{"compound": "Ni4InSb (nickel indium antimonide)", "space_group": "C2/m, No. 12", "system": "cell parameters taken from Ni4AgSb", "method": "MACE-MPA-0 (machine-learned potential)", "remark": "without LO-TO splitting", "highest zone-center phonon [cm-1]": 256}
{"compound": "In2Te", "space_group": "C2/m", "method": "GGA-PBEsol", "shortest distance from In to its first shell of neighbours [Å]": 3.028, "longest distance from In to its first shell of neighbours [Å]": 3.173}
{"compound": "F5 K1 Na1 O1 Rb1 Ti1", "space_group": "Imm2, No. 44", "method": "r²SCAN", "static dielectric constant": 7.8}
{"compound": "chalcopyrite CuGaTe2", "space_group": "I-42d", "method": "r²SCAN", "formation energy [eV/atom]": -0.35, "observed": "formation enthalpy -168.2 kJ/mol"}
{"compound": "Ti3CuN (titanium copper nitride)", "space_group": "P6_3/mmc, No. 194", "method": "GGA-PBEsol", "remark": "without LO-TO splitting", "highest zone-center phonon [cm-1]": 827}
{"compound": "Ge3 S1 Te5", "space_group": "P3m1, No. 156", "system": "cell parameters taken from Zr3STe5", "method": "rVV10", "calculated band gap [eV]": 0.00}
{"compound": "Al2 Ca1 Si2", "space_group": "P4/nmm, No. 129", "method": "PET-OMat-S (machine-learned potential)", "lowest optical phonon at the zone centre (negative if imaginary) [cm⁻¹]": 70.03}
{"compound": "Ag1 Al1 Se1 Te1", "space_group": "Cc, No. 9", "method": "r²SCAN", "volume [Å³/atom]": 27.6}
{"compound": "Li2InGaO4", "space_group": "I-4", "method": "HSE", "volume [Å³/atom]": 11.8}
{"compound": "La4Ga2Pb3Ge3 (lanthanum gallium lead germanide)", "space_group": "C2, No. 5", "method": "BEEF-vdW", "density of states within about 0.4 eV of the Fermi level [states/eV per atom]": 0.541}
{"compound": "Cu4AlGaS6 (copper aluminum gallium sulfide)", "space_group": "Cm, No. 8", "method": "GGA-PBEsol", "remark": "without LO-TO splitting", "highest zone-center phonon [cm-1]": 439}
{"compound": "Mg-Rh-Pd-Au compound Mg4RhPd2Au", "space_group": "R-3m, No. 166", "system": "under uniaxial strain of +2% in the [0001] direction", "method": "PET-MAD-S 1.6 (machine-learned potential)", "remark": "without LO-TO splitting", "highest zone-center phonon [cm-1]": 292}
{"compound": "Ba2ZrTiN4 (barium zirconium titanium nitride)", "space_group": "I-4, No. 82", "method": "GGA-PBEsol", "hole mass (harmonic mean over directions) [m_e]": 0.803, "shear modulus (Hill average) [GPa]": 30.53, "Young's modulus (Hill average) [GPa]": 82.55, "elastic constant C11 [GPa]": 190.8, "elastic constant C12 [GPa]": 70.35}
{"compound": "SrTiSi2O7", "space_group": "Cmcm", "method": "r²SCAN", "lattice constant a [Å]": 5.352, "lattice constant b [Å]": 14.46, "lattice constant c [Å]": 7.083, "density [g/cm³]": 3.680, "mean distance to the nearest neighbour [Å]": 1.714}
{"compound": "YRh2NiB (yttrium rhodium nickel boride)", "space_group": "P4/mmm, No. 123", "method": "r2SCAN+rVV10", "formation energy [eV/atom]": -0.74}
{"compound": "S2 Se1 Te2 Zn5", "space_group": "R3m, No. 160", "system": "uniaxial ε_[1-100] = +1.5%, ε_⊥ = 0", "method": "MACE-MPA-0+D3(BJ) (machine-learned potential)", "remark": "without LO-TO splitting", "highest zone-center phonon [cm-1]": 306}
{"compound": "Cu1 Ir1 S4 Si1", "space_group": "Imma, No. 74", "method": "GGA-PBEsol", "lowest optical phonon at the zone centre (negative if imaginary) [cm⁻¹]": 116.2}
{"compound": "Ti-Ir-Co-Al compound TiIrCoAl", "space_group": "F-43m, No. 216", "system": "at 8 GPa", "method": "r²SCAN", "volume [Å³/atom]": 13.0}
{"compound": "Ag2TiCl6", "space_group": "R-3", "method": "PET-MAD-S 1.6 (machine-learned potential)", "remark": "without LO-TO splitting", "highest zone-center phonon [cm-1]": 312}
{"compound": "Ga2 In2 S3 Se1", "space_group": "Pm, No. 6", "method": "r2SCAN+SOC", "volume [Å³/atom]": 29.3}
{"compound": "2H-tin disulfide", "space_group": "P-3m1, No. 164", "system": "shear strain of +1.2% between the [0001] and [11-20] directions", "method": "DD-r2SCANH", "calculated smallest direct gap [eV]": 2.995, "observed": "unstrained SnS2 (CdI2 type, P-3m1): smallest direct gap 2.88 eV (single crystal, forbidden direct transitions, optical absorption)"}
{"compound": "CaTl2I4 (calcium thallium iodide)", "space_group": "C2/m, No. 12", "system": "under uniaxial strain of -3.6% in the [010] direction", "method": "GW (G0W0 from r2SCAN)", "calculated smallest direct gap [eV]": 4.403}
{"compound": "Mg4Pt3AuAl2", "space_group": "C2", "method": "GGA-PBEsol", "volume [Å³/atom]": 17.5}
{"compound": "Ga4AlAs5", "space_group": "I-4", "method": "HISS", "longitudinal speed of sound in a polycrystal [km/s]": 5.446, "transverse speed of sound in a polycrystal [km/s]": 3.210, "elastic Debye temperature [K]": 375.2}
{"compound": "V-Zn-Au compound V6ZnAu", "space_group": "Pm-3, No. 200", "method": "optB88-vdW", "density of states within about 0.2 eV of the Fermi level [states/eV per atom]": 1.523, "spin polarisation near the Fermi level [%]": 18.76, "largest spin moment on one atom [μB]": 0.349}
{"compound": "Cs2SeI4", "space_group": "I4/mmm", "method": "r²SCAN", "static dielectric constant": 6.8}
{"compound": "KCsLi2S2 (potassium cesium lithium sulfide)", "space_group": "P4mm, No. 99", "method": "r²SCAN", "hole mass (harmonic mean over directions) [m_e]": 1.149}
{"compound": "RhPtNiAl3", "space_group": "P4mm", "method": "PET-OMAD-S (machine-learned potential)", "elastic constant C44 [GPa]": 101.7, "Poisson's ratio (Hill average)": 0.356, "longitudinal speed of sound in a polycrystal [km/s]": 5.217, "transverse speed of sound in a polycrystal [km/s]": 2.469, "elastic Debye temperature [K]": 351.1}
{"compound": "Ba2AgO3 (barium silver oxide)", "space_group": "Immm, No. 71", "method": "HSE", "remark": "without LO-TO splitting", "highest zone-center phonon [cm-1]": 484}
{"compound": "As3 Ga5 P1 Sb1", "space_group": "Imm2, No. 44", "method": "HSE", "calculated band gap [eV]": 1.05}
{"compound": "rhombohedral LAO", "method": "GGA-PBEsol", "lowest optical phonon at the zone centre (negative if imaginary) [cm⁻¹]": 28.17, "mean lattice thermal conductivity at 300 K [W/(m K)]": 8.287, "lattice thermal conductivity across the c axis at 300 K [W/(m K)]": 7.595, "lattice thermal conductivity along the c axis at 300 K [W/(m K)]": 9.672, "mean lattice thermal conductivity at 300 K with a single isotope of each element [W/(m K)]": 8.295, "observed": "thermal conductivity 0.32 W/(cm K) (single crystal, substrate at superconducting YBCO bolometer operating temperature), thermal conductivity 9 W/(m K) (295 K), thermal conductivity 11.5 W/(m K) (295 K, dc heated bar)"}
{"compound": "IrSiSe", "space_group": "P21/c", "system": "on the lattice of IrSiTe", "method": "GAM", "calculated band gap [eV]": 0.64}